DFT results

With GGA-PBEsol, we obtain for monoclinic ordered Ba0.5Sr0.5C2 (Cm, #8) (1 + 1 superlattice) (remark: doubtful) an orientationally averaged effective hole mass (harmonic average) of 2.721 m₀.
Calculations on cubic perovskite YAlO3 with GGA-PBEsol yield an orientationally averaged effective hole mass (harmonic average) of 0.727 m₀, a Hill shear modulus of 148.2 GPa, a polycrystalline Young's modulus (Hill) of 362.0 GPa, an elastic constant C11 of 404.7 GPa, an elastic constant C12 of 121.9 GPa and an elastic constant C44 of 153.0 GPa.
Calculations on AlGaSSe2 (Pmm2) (2 + 2 superlattice) with r2SCAN meta-GGA yield an orientationally averaged effective hole mass (harmonic average) of 0.514 m₀ and a median photon energy of the optical transitions of 6.415 eV.
Calculations on rhombohedral Pb2CdHgS3Se (R3m, #160) (1 + 1 superlattice) with GGA-PBEsol (remark: doubtful: the gap is so narrow that the bands may be inverted) yield an orientationally averaged effective hole mass (harmonic average) of 0.412 m₀.
With r2SCAN meta-GGA, we obtain for Pb3SnSe2Te2 (Cm) (remark: doubtful) an orientationally averaged effective hole mass (harmonic average) of 0.158 m₀.
Calculations on trigonal ScAgCdP2 (P3m1, #156) with HSE06 hybrid DFT yield an orientationally averaged effective hole mass (harmonic average) of 0.205 m₀.
Calculations on cubic CaGeO3 perovskite (Pm-3m) with r2SCAN meta-GGA (remark: doubtful) yield an orientationally averaged effective hole mass (harmonic average) of 0.941 m₀.
Calculations on chalcopyrite CuGaTe2 with HSE06 hybrid DFT yield an orientationally averaged effective hole mass (harmonic average) of 0.227 m₀. Experiment gives CuGaTe2 (I-42d) a hole mass of 0.65 m_e (powder, doped, 300 K, density-of-states mass from measured Seebeck and Hall data).
With GGA-PBEsol, we obtain for tetragonal Rb2CuAuC4 (P4/mmm, #123) (1 + 1 superlattice) an orientationally averaged effective hole mass (harmonic average) of 0.840 m₀, a Hill shear modulus of 16.39 GPa, a polycrystalline Young's modulus (Hill) of 42.45 GPa, an elastic constant C11 of 26.57 GPa, an elastic constant C12 of 14.80 GPa and an elastic constant C13 of 0.76 GPa.
Calculations on monoclinic Sc2SeSF2 (P2_1/m, #11) (4 + 4 superlattice) with HISS+SOC yield an orientationally averaged effective hole mass (harmonic average) of 0.529 m₀.
With GGA-PBEsol, we obtain for hexagonal Rb2Zn2AsP (P-6m2, #187) (1 + 1 superlattice) an orientationally averaged effective hole mass (harmonic average) of 0.116 m₀, a Hill shear modulus of 25.43 GPa, a polycrystalline Young's modulus (Hill) of 62.01 GPa, a maximum zone-centre vibrational frequency of the computational cell of 285.7 1/cm, an isotropic Poisson ratio (VRH) of 0.220 and a longitudinal sound velocity vl (polycrystalline) of 4.088 km s⁻¹.
Calculations on monoclinic CdHgMg4S2Te3Se (Cm, #8) (1 + 1 superlattice) with optB88-vdW yield an orientationally averaged effective hole mass (harmonic average) of 0.281 m₀.
With MS0, we obtain for cubic KTaO3 (remark: doubtful) an orientationally averaged effective hole mass (harmonic average) of 1.503 m₀.
Calculations on chalcopyrite CuAlSe2 with r2SCAN meta-GGA yield an orientationally averaged effective hole mass (harmonic average) of 0.489 m₀.
Calculations on Rb2Al2AsP (P2/m) (1 + 1 superlattice) with HSE06 hybrid DFT yield an orientationally averaged effective hole mass (harmonic average) of 0.451 m₀.
Calculations on monoclinic Ag2ScAlO4 (P2/c, #13) (2 + 2 superlattice) with GGA-PBEsol yield an orientationally averaged effective hole mass (harmonic average) of 1.625 m₀, a Hill shear modulus of 50.24 GPa, a polycrystalline Young's modulus (Hill) of 135.6 GPa, an isotropic Poisson ratio (VRH) of 0.350, a longitudinal sound velocity vl (polycrystalline) of 6.022 km s⁻¹ and a polycrystalline transverse sound velocity of 2.896 km s⁻¹.
With r2SCAN meta-GGA, we obtain for rhombohedral CsPbAs (R3m, #160) an orientationally averaged effective hole mass (harmonic average) of 0.400 m₀.
With r2SCAN meta-GGA, we obtain for SrLaLiSTe2 (Cmcm) an orientationally averaged effective hole mass (harmonic average) of 0.463 m₀.
Calculations on tetragonal TlRbLi2Te2 (P4mm, #99) with GGA-PBEsol yield an orientationally averaged effective hole mass (harmonic average) of 0.437 m₀.
With r2SCAN meta-GGA, we obtain for orthorhombic CuInSeS (Pmm2, #25) (1 + 1 superlattice) (remark: doubtful: the gap is so narrow that the bands may be inverted) an orientationally averaged effective hole mass (harmonic average) of 0.433 m₀.
Calculations on LiHg2InSe2S2 (C2) (1 + 1 superlattice) with r2SCAN meta-GGA yield an orientationally averaged effective hole mass (harmonic average) of 0.308 m₀.
Calculations on SnGeS2 (P21/c) (2 + 2 superlattice) with rev-vdW-DF2 (remark: doubtful) yield an orientationally averaged effective hole mass (harmonic average) of 0.322 m₀.
With HSE06 hybrid DFT, we obtain for trigonal Ba2AlGaSn2H2 (P3m1, #156) (1 + 1 superlattice) (remark: doubtful: two programs disagree under PBEsol) an orientationally averaged effective hole mass (harmonic average) of 0.136 m₀.
With DFT-LDA, we obtain for KCuC2 (P42/mmc) (remark: doubtful: it relaxed to a cell whose proportions differ from the given one's by over 8%) an orientationally averaged effective hole mass (harmonic average) of 0.887 m₀ and a median photon energy of the optical transitions of 3.768 eV.
Calculations on rhombohedral ordered Cd0.75Mg0.25S (R3m, #160) with r2SCAN meta-GGA yield an orientationally averaged effective hole mass (harmonic average) of 0.460 m₀.
Calculations on monoclinic YSF (C2/m, #12) with r2SCAN meta-GGA (remark: doubtful) yield an orientationally averaged effective hole mass (harmonic average) of 1.120 m₀.
With r2SCAN meta-GGA, we obtain for monoclinic Cs2AuCuTeSe (Cm, #8) (1 + 1 superlattice) an orientationally averaged effective hole mass (harmonic average) of 0.480 m₀.
Calculations on chalcopyrite MgSiAs2 (I-42d, #122) with GGA-PBEsol yield an orientationally averaged effective hole mass (harmonic average) of 0.220 m₀.
Calculations on tetragonal Rb2SrCaAs2 (P-4m2, #115) with BEEF-vdW yield an orientationally averaged effective hole mass (harmonic average) of 1.134 m₀, a Hill shear modulus of 9.32 GPa, a polycrystalline Young's modulus (Hill) of 24.01 GPa, an elastic constant C11 of 37.80 GPa, an elastic constant C12 of 5.28 GPa and an elastic constant C13 of 13.10 GPa.
Calculations on rhombohedral Zn2HfSnO6 (R3, #146) (2 + 2 superlattice) with r2SCAN meta-GGA (remark: doubtful: two programs disagree under PBEsol) yield an orientationally averaged effective hole mass (harmonic average) of 2.632 m₀.
Calculations on monoclinic Rb2Al2BiAsH2 (Pm, #6) (1 + 1 superlattice) with TASK (remark: doubtful) yield an orientationally averaged effective hole mass (harmonic average) of 0.286 m₀.
With HSE06 hybrid DFT, we obtain for SiGeO4 (P21) (4 + 4 superlattice) an orientationally averaged effective hole mass (harmonic average) of 3.495 m₀.